Q: What does optB88-vdW give for MgAgAs-type ErPdSb?
A: The isotropic shear modulus is 43.7 GPa, the isotropic Young's modulus is 113 GPa, the isotropic Poisson's ratio is 0.299, the elastic constant C11 is 145 GPa, the elastic constant C12 is 68.7 GPa and the elastic constant C13 is 68.7 GPa.
Experiment gives it a Young's modulus of 123 GPa (half-Heusler, polycrystal, spark plasma sintered, PEM).

Task: estimate the revTPSS result for matlockite-type SrClF.
Answer: lattice constant a 4.130 Å and lattice constant c 6.985 Å
Experiment gives it a = 4.126, c = 6.958 Å (diffraction).

Task: estimate the PBEsol result for Sc3CrO6 [R-3] (remark: in its own antiferromagnetic order).
Answer: net magnetic moment 0.00 μB/atom

Task: estimate the rev-vdW-DF2 result for ThCr2Si2-type BaPd₂As₂.
Answer: formation energy -0.78 eV/atom

Task: estimate the LDA result for zinc blende AlP.
Answer: calculated least direct gap 3.23 eV
Measurements on it find a smallest direct gap of 3.62 eV (zincblende, 300 K, excitonic gap, photoluminescence).

Q: What does BEEF-vdW give for rock salt ThC [Fm3̄m, no. 225]?
A: The lattice constant a is 5.359 Å.
In the lab, it shows a = 5.35 Å (NaCl type).

Q: What does PBE0 give for orthorhombic Ba₃P₃O₁₀Cl [Pca2₁, no. 29]?
A: The volume is 16.9 Å³/atom.
Experimentally, it has a volume of 16.64 Å³/atom (293 K, diffraction).

Q: What does revPBE give for monoclinic Ba₂GaSe₄ [P2₁/c, no. 14]?
A: The formation energy is -1.41 eV/atom.

Q: What does RPBE give for Gd3Ga5O12 [Ia-3d]?
A: The longitudinal speed of sound is 5.92 km/s, the transverse speed of sound is 3.30 km/s and the Debye temperature is 470 K.
As measured, Gd3Ga5O12 (Ia-3d) has a longitudinal speed of sound of 6.4 km/s (garnet, single crystal, 293 K, Hill average of single-crystal constants, adiabatic, ultrasonic pulse), a transverse speed of sound of 3.529 km/s (garnet, single crystal, 298 K, Hill average of single-crystal constants, adiabatic, ultrasonic pulse) and a Debye temperature of 512 K (garnet, single crystal, from elastic constants, from measured elastic constants, Brillouin scattering).

Q: What does r2SCANh give for Cs2AgF4 [Cmce]?
A: The volume is 21.2 Å³/atom.
Experiment gives Cs2AgF4 (I4/mmm) a volume of 21.27 Å³/atom (diffraction).

Q: What does HSEsol give for hP12-WB2 [P63/mmc]?
A: The lattice constant a is 2.995 Å and the lattice constant c is 13.821 Å.
In the lab, it shows a = 2.983, c = 13.879 Å (X-ray diffraction).

Task: estimate the PBE+D3 result for L12 HfRh₃.
Answer: volume 14.9 Å³/atom
In experiments on it, the volume is 14.96 Å³/atom (diffraction).

Task: estimate the r2SCANh result for monoclinic KSi₂P₃ [C2/c, no. 15].
Answer: calculated least direct gap 1.81 eV

Task: estimate the PBE0 result for triclinic KSbSe₂ [P1̄, no. 2] (based on the r²SCAN-rVV10 crystal structure).
Answer: calculated least direct gap 2.77 eV

Task: estimate the PBEsol with its own U and V result for orthorhombic K₂CuNbS₄ [Fddd, no. 70] (based on the r²SCAN-rVV10 crystal structure).
Answer: calculated band gap 2.35 eV

Task: estimate the r2SCAN result for orthorhombic CaCl2 [Pnnm].
Answer: formation energy -2.73 eV/atom
Experiment gives CaCl2 (Pnnm) a formation enthalpy of -796 kJ/mol (CaCl2 type).

Q: What does MS2 give for Ti3SiC2 [P63/mmc]?
A: The bulk modulus is 197 GPa.
Experiment gives Ti3SiC2 (P63/mmc) a bulk modulus of 185.6 GPa (polycrystal, 298 K, resonant ultrasound spectroscopy).

Task: estimate the HSEsol result for monoclinic Sr₂InNbO₆ [P2₁/c, no. 14].
Answer: volume 13.0 Å³/atom
Experimentally, it has a volume of 13.36 Å³/atom (diffraction).

Task: estimate the optB88-vdW result for fcc Pb.
Answer: bulk modulus 42 GPa
As measured, it has a bulk modulus of 45.8 GPa (cast).

Q: What does optB86b-vdW give for rhombohedral LuCo₃ [R3̄m, no. 166]?
A: The volume is 13.7 Å³/atom.

Q: What does AM05 give for strontianite (SrCO₃)?
A: The isotropic shear modulus is 30.2 GPa, the isotropic Young's modulus is 77.4 GPa, the isotropic Poisson's ratio is 0.279, the elastic constant C11 is 71.5 GPa, the elastic constant C12 is 29.6 GPa and the elastic constant C13 is 38.8 GPa.
When it is measured, the shear modulus is 32 GPa (strontianite (aragonite type), single crystal, 298 K, from single-crystal stiffnesses, Brillouin spectroscopy).

Q: What does PET-MAD (a learned potential that was trained on r2SCAN), at its own relaxed structure and not DFT's give for C40 NbSi2 [P6222]?
A: The formation energy is -0.53 eV/atom.
When NbSi2 (P6222) is measured, the formation enthalpy is -138 kJ/mol (298 K).

Task: estimate the PBE+D3 result for Sr2AlNbO6 [Fm-3m].
Answer: lattice constant a 7.796 Å
When it is measured, a = 7.779 Å (295 K, X-ray powder diffraction).

Q: What does TASK give for tetragonal K₂ZnSn₂Se₆ [P4/ncc, no. 130] (based on the r²SCAN-rVV10 crystal structure)?
A: The calculated least direct gap is 2.35 eV.